When L12 Cu3Pt (111) (slab thickness = 8.6 Å) is calculated with r2SCAN meta-GGA (remark: doubtful), the mean density of states in a window of roughly ±0.2 eV centred on E_F is 0.320 states/eV per atom.
We ran DFT (PBE) on Ga incorporated on the Zn sublattice in rhombohedral ZnGePAs [R3m, no. 160] (1/7 substitution) and found that its unit cell dimension a is 4.013 Å, its c lattice constant is 19.28 Å, its doped-site bond distance d_avg, averaged over the 4 nearest neighbours is 2.436 Å and its relative change in mean atomic volume is 0.571 %.
When monoclinic Cd4LaNaP4 (100) [P2/m, no. 10] (slab thickness = 21.0 Å) is calculated with DFT-LDA, the computed band gap is 0.73 eV.
We ran vdW-DF on triclinic MoTiS4 [P-1, no. 2] and found that its volume per atom is 20.4 A^3/atom.
When a neutral B-on-Li antisite in LiB2C4 [Amm2] (28-atom cell, from the pure elements) is calculated with WC (remark: doubtful: it includes the strain energy of another functional's geometry), the E_form is 1.70 eV.
We ran r2SCAN meta-GGA on orthorhombic ordered Ta0.5Nb0.5As0.5P0.5 [Imm2, no. 44] and found that its unit cell dimension a is 3.365 Å, its cell length b is 3.415 Å and its c lattice constant is 11.58 Å.
When trigonal ordered Ga0.25Al0.75N [P3m1, no. 156] is calculated with PBE+D3, the computed band gap is 3.27 eV. Experimentally, Ga0.25Al0.75N (alloy, wurtzite, P63mc) has a band gap of 5.25 eV (film, 300 K, deep-UV photoluminescence).
When orthorhombic WVN2 (100) [Imm2, no. 44] (slab thickness = 9.8 Å) is calculated with PET-OMAD-S (machine-learned potential), the γ_surf is 2.87 J/m^2.